First-principles data

formula  space group  system  method  remark  V/N [Å3/atom]  experiment
Hg3SSe2  Cc  -  optB88-vdW  -  29  -
Ni5Al  Cmmm, No. 65  -  DFT-r2SCAN  -  11  -
CsYSTe  R3m, No. 160  -  DFT-PBEsol  -  32  -
SrHgIn2Ge  I4mm, No. 107  -  BEEF-vdW  -  29  -
PbCrF6  R-3, No. 148  -  SevenNet-0 (machine-learned potential)  doubtful: it relaxed to a cell whose proportions differ from the given one's by over 8%  18  -
Cd2InAl3O8  R-3m, No. 166  -  PET-OMat-S (machine-learned potential)  -  12  -
LaYAuZn  F-43m, No. 216  -  DFT-PBEsol  -  24  -
Ca6ZrSe8  Fm-3m, No. 225  ε_biax = -1.5% in the (001) plane  DFT-r2SCAN  -  27  -
MgPtH4  Immm, No. 71  -  DFT-r2SCAN  -  10  -
In5AlAs2Sb4  P3m1  -  vdW-DF-cx  -  32  -
zinc blende boron phosphide  F-43m, No. 216  -  PET-OMAD-S (machine-learned potential)  -  12  volume 11.68 Å³/atom (diffraction)
La3Sb2Te  P-3m1, No. 164  -  HSE12  -  35  -